Computed values

With SevenNet-0 (machine-learned potential), we obtain for the (110) surface of InN2Y (#123) (9.6 Å thick layer) a surface formation energy of 0.71 J m⁻².

With LDA, we obtain for a neutral Pb vacancy (V_{Pb}) (site 1 of 3) in C5GePb3Si3 (#156) (supercell of 36 atoms) (remark: doubtful: the moment doesn't fit the electron count, so bands are partly filled on this k-mesh) a total magnetic moment per cell of 2.75 Bohr magnetons and a maximum local spin moment of 0.813 Bohr magnetons.

With PBE, we obtain for the (010) surface of O5Ta2 (#59) (6.5 Å thick layer) a surface formation energy of 0.71 J m⁻².

With HSE06@PBE, we obtain for the (11-20) surface of Cd2SSe (#160) (8.4 Å thick layer) a computed smallest valence-to-conduction band gap at the same k-point of 2.372 eV.

Calculations on the (010) surface of LiNaS2 (#12) (6.9 Å thick layer) with HSE06@PBE yield a computed band gap E_g of 2.01 eV.

With MACE-MPA-0 (machine-learned potential), we obtain for Ba2NbS6Ti (#164) a cell volume per atom of 23.7 Å³/atom.

With PBEsol, we obtain for the (110) surface of PtCdPb (F-43m) (9.2 Å film) a vacuum work function of 4.27 eV.

With MACE-MPA-0 (machine-learned potential), we obtain for MnSe2Zn (#164) a lowest zone-center optical phonon frequency (negative if imaginary) of 49.97 1/cm.

Calculations on a (001)-oriented film of BTa (thickness t ≈ 8 Å) with BLYP yield a vacuum work function of 3.40 eV.

With PBEsol, we obtain for the (11-20) surface of AgCl2Li (#160) (6.0 Å thick layer) a surface formation energy of 0.15 J m⁻².

Calculations on the (010) surface of BiNaS2 (#43) (11.6 Å thick layer) with PBEsol yield an IP of 4.93 eV.

With r²SCAN, we obtain for substitutional P on the N site (P_{N}) in WC-type NNb (#187) (biaxial ε_∥ = -0.5% on (0001), doping level 1/27) a substitutional energy of 3.13 eV.

With LDA, we obtain for a (11-20)-oriented film of AgCo (~8 Å thick ({110} of the parent cubic lattice)) a DOS within ~0.2 eV of E_F of 1.260 states/eV per atom, a spin polarisation in the vicinity of the Fermi level of -69.83 % and a maximum local spin moment of 1.815 Bohr magnetons.

With PBEsol, we obtain for the (010) surface of monoclinic BLiO2 (8.7 Å thick layer) a computed band gap E_g of 5.28 eV. Experiment gives bulk BLiO2 (P21/c) an optical gap of 7.56 eV (vacuum-UV transmission cutoff).

With LDA, we obtain for the (001) surface of Al4Ni3 (#12) (4.5 Å thick layer) (remark: doubtful: it includes the strain energy of another functional's geometry) a surface formation energy of 1.90 J m⁻².

Calculations on SnGeSi10 (Cm) with GLLB-SC yield a harmonic average of the effective mass of holes over crystal directions of 0.211 mₑ.

Calculations on neutral interstitial Ge (Ge_{i}) in Ge5Si6Sn (#156) (supercell of 36 atoms) with r²SCAN (remark: doubtful) yield a total magnetic moment per cell of 0.348 Bohr magnetons and a maximum local spin moment of 0.026 Bohr magnetons.

With PBE, we obtain for CsCl-type AgLi (#221) a lattice parameter along the a axis of 3.175 Å, a ρ_calc of 5.957 g/cm^3, an average nearest-neighbor distance ⟨d_NN⟩ of 2.750 Å and an avg. distance from Li to its 8 NNs of 2.750 Å. In the lab, AgLi (Pm-3m) shows a = 3.17 Å (β, CsCl type, 298 K) and a density of 5.99 g/cm³ (CsCl type).

Calculations on the (11-20) surface of Al2CS (#160) (10.4 Å thick layer) with HSE06@PBE yield a computed band gap E_g of 1.79 eV.

Calculations on δ-WN (P-6m2) with PBE (remark: doubtful: it includes the strain energy of another functional's geometry) yield a ΔE_f of -0.25 eV atom⁻¹. Experiment gives WN (P-6m2) a formation enthalpy of -24.5 kJ/mol (δ, WC-type, 298 K).

With PBE+D3(BJ), we obtain for a neutral Te vacancy (V_{Te}) (site 3 of 4) in STeW (#156) (supercell of 36 atoms) an average outward relaxation of the first-neighbor shell around the defect of -0.076 Å and a maximum host-atom displacement of 0.098 Å.

With PBE, we obtain for Ge2HfS2Zr (#99) a ΔE_f of -1.12 eV atom⁻¹.

Calculations on the (110) surface of Cd2V2O7 (C2/m) (16.3 Å film) with PBEsol yield an electron affinity (EA) of 4.67 eV.

With PET-OMat-S (machine-learned potential), we obtain for Ta2ReMoS8 (Cm) (remark: doubtful: it includes the strain energy of another functional's geometry) a mixing energy relative to TaMoS4 and TaReS4 in the Pm structure of -17.04 meV atom⁻¹.

Calculations on a (001)-oriented film of FRb (~11 Å thick, outermost Rb replaced by Ag) with PBEsol+D3(BJ) yield an electron affinity (EA) of 4.46 eV.

Calculations on Cd3Te4Zn (#8) with SevenNet-l3i5+D3(BJ) (machine-learned potential) yield a ΔE_f of -0.36 eV atom⁻¹.

With RPBE, we obtain for the (110) surface of AlInN5Sc3 (#107) (6.6 Å thick layer) (remark: doubtful: it includes the strain energy of another functional's geometry) a surface formation energy of 0.70 J m⁻².

Calculations on CoMoSi (#216) with revPBE yield a maximum local spin moment of 0.091 Bohr magnetons.

Calculations on InNa3S6Y2 (#12) with PBEsol yield an average high-frequency dielectric constant of 5.744 and a long-wavelength index of refraction (isotropic average) of 2.397.

With PBEsol, we obtain for neutral interstitial Al (Al_{i}) in AlGaO6Sc2 (#146) (supercell of 40 atoms) a maximum host-atom displacement of 1.817 Å.

With PBE+D3(BJ), we obtain for MoSe8TaW2 (#25) (remark: doubtful) a DOS within ~0.4 eV of E_F of 0.260 states/eV per atom.

Calculations on the (11-20) surface of AsIn3Sb2 (#156) (6.8 Å thick layer) with SevenNet-l3i5 (machine-learned potential) yield a surface formation energy of 0.32 J m⁻².